We ran r²SCAN on a neutral C interstitial in Sr2CrO4Cl in Pbcm (32-atom cell) and found that its calculated widest gap near the Fermi level is 1.266 eV and its calculated gap between filled and empty levels is 0.000 eV. Experiment gives undoped MgSiO3 (enstatite, Pbca) a band gap of 8.8 eV (300 K, normal-incidence specular reflectance). When a neutral Mg vacancy defect in rhombohedral MgSiO3 in R32 (40-atom host supercell) is calculated with AM05, the calculated widest gap near the Fermi level is 4.414 eV and the calculated gap between filled and empty levels is 0.048 eV. We ran PBEsol0 on orthorhombic MgKAs in Pmmn (at a (100) biaxial strain of -3%, indices referred to the ordered structure's axes) and found that its calculated widest gap near the Fermi level is 2.529 eV and its calculated gap between filled and empty levels is 2.529 eV. We ran HSE06@PBE on orthorhombic SeO2 in Pmc21 and found that its calculated widest gap near the Fermi level is 4.995 eV and its calculated gap between filled and empty levels is 4.995 eV. When Si3N4 (P31c) is measured, the optical gap is 5.6 eV (powder, diffuse reflectance edge). We ran HSE06+D3(BJ) on α-Si3N4 in P31c and found that its calculated widest gap near the Fermi level is 6.087 eV and its calculated gap between filled and empty levels is 6.087 eV. We ran LAK on a neutral Li vacancy in Li2SiO3 in Cmc21 (48-atom cell) and found that its calculated widest gap near the Fermi level is 5.984 eV and its calculated gap between filled and empty levels is 0.000 eV. We ran HSE on monoclinic Ge2HfN4 in Cc and found that its calculated widest gap near the Fermi level is 2.656 eV and its calculated gap between filled and empty levels is 2.656 eV. As measured, WO3 (P21/c) has a band gap of 2.7 eV. We ran r²SCAN on monoclinic WO3 in P21/c and found that its calculated widest gap near the Fermi level is 2.081 eV and its calculated gap between filled and empty levels is 2.081 eV.